With DFT (r2SCAN), we obtain for MgVF6 (C2/m) (+2% biaxial strain in the (100) plane) a volume per atom of 13.6 Å³ per atom. With DFT (PBEsol), we obtain for AuMg5Ga4 (R-3m) a volume per atom of 18.9 Å³ per atom. Calculations on HfCdGa2 (P4/mmm) with MS-PBEl yield a volume per atom of 17.9 Å³ per atom. Calculations on Rh3Ni3Ru2Al8 (P4/mmm) (P4/mmm order with 50% unlike pairs) with DFT (r2SCAN) yield a volume per atom of 12.7 Å³ per atom. With SevenNet-l3i5 (machine-learned potential), we obtain for Sr4Sc2C (I41/amd) a volume per atom of 35.0 Å³ per atom. Calculations on MnNi2Bi3S6 (C2/m) with hybrid DFT (HSE06) (remark: doubtful) yield a volume per atom of 21.2 Å³ per atom. With DFT (r2SCAN), we obtain for Ni3Li (Pmm2) a volume per atom of 10.6 Å³ per atom. Calculations on Ga2F3 (C2/m) with PET-MAD-S 1.6 (machine-learned potential) yield a volume per atom of 14.3 Å³ per atom. With DFT (PBEsol), we obtain for CaCu4SbAs (Cmmm) (at 12 GPa) a volume per atom of 14.8 Å³ per atom. Calculations on KGeP (R3m) with DFT (r2SCAN) yield a volume per atom of 25.2 Å³ per atom. Calculations on ScGaO3 (P6_3/mmc) with DFT (LDA) yield a volume per atom of 11.2 Å³ per atom. Calculations on BaSr2Ag4 (Immm) with DFT (r2SCAN) yield a volume per atom of 30.9 Å³ per atom. Calculations on ordered AlP0.8Sb0.2 (R3m) with DFT (PBEsol) yield a volume per atom of 22.0 Å³ per atom. In experiments on unstrained Na2H16SO12 (P-1), the volume is 8.45 Å³/atom (293 K, diffraction). Calculations on Na2H16SO12 (P-1) (+0.75% biaxial strain in the (001) plane) with r²SCAN+D3(BJ) yield a volume per atom of 8.4 Å³ per atom. With DFT (r2SCAN), we obtain for Y2Zr2O7 (C2/m) a volume per atom of 16.3 Å³ per atom. When FeNi (P4/mmm) is measured, the volume is 11.49 Å³/atom (diffraction). Calculations on tetrataenite (FeNi) with PET-OMat-S (machine-learned potential) yield a volume per atom of 11.2 Å³ per atom.